Simulation summary

crystal, symmetry, case, lab value, theory, result
Cu₃SbS₄ (110), #215, slab: large, -, the study of adsorption in BEEF-vdW (on RPBE's structures), Bayesian error estimate σ for the adsorption energy of hydrogen (BEEF-vdW) 0.12 eV
PdLi₂O₃, #12, -, band gap = 2.29 eV (UV-vis diffuse reflectance), r2SCAN+rVV10, calculated band gap 1.87 eV